{"formula": "LiBC4N4", "sg": "P-43m", "xc": "G0W0@r²SCAN", "electrons' onset of fast impact ionisation by G0W0 [eV]": 12.26, "computed band gap by G0W0, as the ionisation rates use it [eV]": 10.88, "holes' onset of fast impact ionisation by G0W0 [eV]": 15.5, "lifetime of electrons 15 eV above the conduction bottom by G0W0 [fs]": 3.12}
{"formula": "black phosphorus (P)", "xc": "G0W0@r²SCAN", "electrons' onset of fast impact ionisation by G0W0 [eV]": 4.3, "computed band gap by G0W0, as the ionisation rates use it [eV]": 0.70, "holes' onset of fast impact ionisation by G0W0 [eV]": 4.6, "lifetime of electrons 15 eV above the conduction bottom by G0W0 [fs]": 0.45, "experiment": "band gap = 0.33 eV (black phosphorus (orthorhombic), 4.4 K, scanning tunneling spectroscopy)"}
{"formula": "Zn4Te3Se", "sg": "P-43m", "xc": "G0W0@r²SCAN", "electrons' onset of fast impact ionisation by G0W0 [eV]": 6.76, "computed band gap by G0W0, as the ionisation rates use it [eV]": 2.26, "holes' onset of fast impact ionisation by G0W0 [eV]": 10.9, "lifetime of electrons 15 eV above the conduction bottom by G0W0 [fs]": 0.59}
{"formula": "LiP", "sg": "P21/c", "xc": "G0W0@r²SCAN", "electrons' onset of fast impact ionisation by G0W0 [eV]": 4.74, "computed band gap by G0W0, as the ionisation rates use it [eV]": 1.71, "holes' onset of fast impact ionisation by G0W0 [eV]": 4.3, "lifetime of electrons 15 eV above the conduction bottom by G0W0 [fs]": 0.44}
{"formula": "ScSeS", "sg": "P-1", "xc": "G0W0@r²SCAN", "electrons' onset of fast impact ionisation by G0W0 [eV]": 4.86, "computed band gap by G0W0, as the ionisation rates use it [eV]": 1.99, "holes' onset of fast impact ionisation by G0W0 [eV]": 4.5, "lifetime of electrons 15 eV above the conduction bottom by G0W0 [fs]": 0.42}
{"formula": "Zn3Se2S", "sg": "Cc", "xc": "G0W0@r²SCAN", "electrons' onset of fast impact ionisation by G0W0 [eV]": 8.15, "computed band gap by G0W0, as the ionisation rates use it [eV]": 3.01, "holes' onset of fast impact ionisation by G0W0 [eV]": 12.7, "lifetime of electrons 15 eV above the conduction bottom by G0W0 [fs]": 0.69}
{"formula": "CaGe4O9", "sg": "C2", "xc": "G0W0@r²SCAN", "electrons' onset of fast impact ionisation by G0W0 [eV]": 13.14, "computed band gap by G0W0, as the ionisation rates use it [eV]": 6.11, "holes' onset of fast impact ionisation by G0W0 [eV]": 17.2, "lifetime of electrons 15 eV above the conduction bottom by G0W0 [fs]": 3.65}
{"formula": "beta-SnS", "xc": "G0W0@r²SCAN", "electrons' onset of fast impact ionisation by G0W0 [eV]": 4.53, "computed band gap by G0W0, as the ionisation rates use it [eV]": 0.64, "holes' onset of fast impact ionisation by G0W0 [eV]": 4.3, "lifetime of electrons 15 eV above the conduction bottom by G0W0 [fs]": 0.47, "experiment": "SnS (orthorhombic, Pnma): band gap = 1.09 eV (300 K, direct)"}
{"formula": "Ba2TiOF6", "sg": "Cc", "xc": "G0W0@r²SCAN", "electrons' onset of fast impact ionisation by G0W0 [eV]": 12.01, "computed band gap by G0W0, as the ionisation rates use it [eV]": 6.95, "holes' onset of fast impact ionisation by G0W0 [eV]": 15.7, "lifetime of electrons 15 eV above the conduction bottom by G0W0 [fs]": 3.20}
{"formula": "Sc2Ti2O7", "sg": "C2/m", "xc": "G0W0@r²SCAN", "electrons' onset of fast impact ionisation by G0W0 [eV]": 8.84, "computed band gap by G0W0, as the ionisation rates use it [eV]": 5.97, "holes' onset of fast impact ionisation by G0W0 [eV]": 16.5, "lifetime of electrons 15 eV above the conduction bottom by G0W0 [fs]": 0.71}
{"formula": "BeCdSi2P4", "sg": "I-4", "xc": "G0W0@r²SCAN", "electrons' onset of fast impact ionisation by G0W0 [eV]": 5.56, "computed band gap by G0W0, as the ionisation rates use it [eV]": 2.25, "holes' onset of fast impact ionisation by G0W0 [eV]": 4.8, "lifetime of electrons 15 eV above the conduction bottom by G0W0 [fs]": 0.53}
{"formula": "InPS4", "sg": "I-4", "xc": "G0W0@r²SCAN", "electrons' onset of fast impact ionisation by G0W0 [eV]": 6.46, "computed band gap by G0W0, as the ionisation rates use it [eV]": 4.05, "holes' onset of fast impact ionisation by G0W0 [eV]": 5.5, "lifetime of electrons 15 eV above the conduction bottom by G0W0 [fs]": 0.62, "experiment": "band gap = 3.44 eV"}
{"formula": "Ca3PN", "sg": "Pm-3m", "xc": "G0W0@r²SCAN", "electrons' onset of fast impact ionisation by G0W0 [eV]": 6.48, "computed band gap by G0W0, as the ionisation rates use it [eV]": 2.06, "holes' onset of fast impact ionisation by G0W0 [eV]": 9.1, "lifetime of electrons 15 eV above the conduction bottom by G0W0 [fs]": 0.37}
{"formula": "InCl2", "sg": "Pnna", "xc": "G0W0@r²SCAN", "electrons' onset of fast impact ionisation by G0W0 [eV]": 9, "computed band gap by G0W0, as the ionisation rates use it [eV]": 5.76, "holes' onset of fast impact ionisation by G0W0 [eV]": 13.0, "lifetime of electrons 15 eV above the conduction bottom by G0W0 [fs]": 1.14}
{"formula": "Sn3S2Br2", "sg": "C2/m", "xc": "G0W0@r²SCAN", "electrons' onset of fast impact ionisation by G0W0 [eV]": 5.22, "computed band gap by G0W0, as the ionisation rates use it [eV]": 1.67, "holes' onset of fast impact ionisation by G0W0 [eV]": 4.8, "lifetime of electrons 15 eV above the conduction bottom by G0W0 [fs]": 0.51}
{"formula": "Hf2(CN2)N2", "sg": "P-3m1", "xc": "G0W0@r²SCAN", "electrons' onset of fast impact ionisation by G0W0 [eV]": 7.3, "computed band gap by G0W0, as the ionisation rates use it [eV]": 3.75, "lifetime of electrons 15 eV above the conduction bottom by G0W0 [fs]": 0.75}